r2SCAN gives orthorhombic YMoN₃ [Pna2₁] an atomic volume of 12.2 Å³/atom. r2SCAN+rVV10 predicts that cubic MgNi₃ [Pm-3m] has a calculated bandgap energy of 0.00 eV. When CuNbO3F (P-1) is measured, the volume is 12.44 Å³/atom (diffraction). r2SCAN+rVV10 gives triclinic CuNbO₃F [P-1] an atomic volume of 11.4 Å³/atom. HSE06 predicts that monoclinic LiGeSbTe₃ [Cm] has a calculated bandgap energy of 0.20 eV. Measurements on Bi2S3 (Pnma) find a band gap of 1.3 eV (298 K). HSE06+D3 gives orthorhombic bismuth sulphide [Pnma] a calculated bandgap energy of 1.86 eV. r2SCAN predicts that Hf2TcRh [P4/mmm] has a specific surface energy of the easiest face in its most favourable termination of 2.09 J m⁻² and a Φ (lowest-energy face, lowest-energy termination) of 3.72 eV. r2SCAN+rVV10 predicts that tetragonal La₄Sb₃Cl [I4/mmm] has a calculated bandgap energy of 0.00 eV. r2SCAN+rVV10 predicts that M-LiTa₃O₈ has a rigidity modulus of 71 GPa and a Young's modulus E of 180 GPa. As measured, PbSe0.5Te0.5 (alloy, Fm-3m) has a band gap of 0.3 eV (300 K, optical gap). HSE06 predicts that rhombohedral Pb₂TeSe [R-3m] has a calculated smallest direct gap of 0.95 eV and a calculated SOC-corrected band gap of 0.21 eV. r2SCAN gives LBO (LBO) a rigidity modulus of 49 GPa and a Young's modulus E of 125 GPa. HSE06 gives Hf2ZrN4 [Pnma] a calculated smallest direct gap of 0.60 eV. r2SCAN gives monoclinic Cr₃NiP₄ [Pm] a maximum local magnetic moment of 1.87 μB, a magnetisation μ0M of 0.00 T, an absolute spin polarisation at the Fermi level of 0.00 % and a lowest energy among non-FM spin configurations, referenced to FM of -34 meV per magnetic atom. HSE06 predicts that K2PtCl6-type rubidium hexachlorohafnate has a calculated smallest direct gap of 5.41 eV and a calculated SOC-corrected band gap of 5.31 eV. r2SCAN predicts that the (100) surface of Fe2Ge3O8 [C2/m] has a VBM depth below vacuum of 4.03 eV. r2SCAN+U predicts that rhombohedral FeCrO₃ [R-3] has a magnetization M of 0.40 μB/atom. r2SCAN gives the (100) cubic AgPt₅S₈ surface [F-43m] a surface formation energy of 0.57 J m⁻². a Pourbaix diagram (r2SCAN+U, with tabulated energies of ions and oxides) predicts that WP2O7 [Pa-3] (pH: 7) has a Gibbs free energy relative to the stable Pourbaix phases at 1.23 V and pH 7 of 0.46 eV per atom, an atomic fraction lost to dissolution or gas evolution at pH 7 and 1.23 V (excluding O and H) of 100 % and a volume of oxygen-bearing solid decomposition products relative to the original volume at 1.23 V and pH 7 of 0.0. rev-vdW-DF2 predicts that monoclinic LaAsOS₂ [P2₁/c] has a magnetization M of 0.00 μB/atom. HSE06 predicts that Ga8BiSb7 [F-43m] has a calculated bandgap energy of 0.52 eV. r2SCAN predicts that the (221) monoclinic Hf₅ZrN₃ surface [C2/m] has a surface formation energy of 2.17 J m⁻². r2SCAN gives the (114) tetragonal Fe₃Ni₄Al surface [I4/mmm] a surface formation energy of 2.09 J m⁻². r2SCAN with the RPA's correction gives v_Pt⁰ in tetragonal Pt₅CdSi [P4/mmm] a RPA-corrected platinum vacancy formation energy of 0.89 eV. r2SCAN+rVV10 predicts that tetragonal Zn₅Te₄Se [I-4] has a donor level depth EC − ED (hydrogenic model) of 15.5 meV, an orbit radius of a donor electron in the hydrogenic model of 45.4 Å and a static dielectric constant for point-charge screening of 10.2. RPBE predicts that the (0001) hexagonal Mg₇Ga surface [P-6m2] has an adsorption energy of atomic hydrogen at the GGA-RPBE level of -0.08 eV.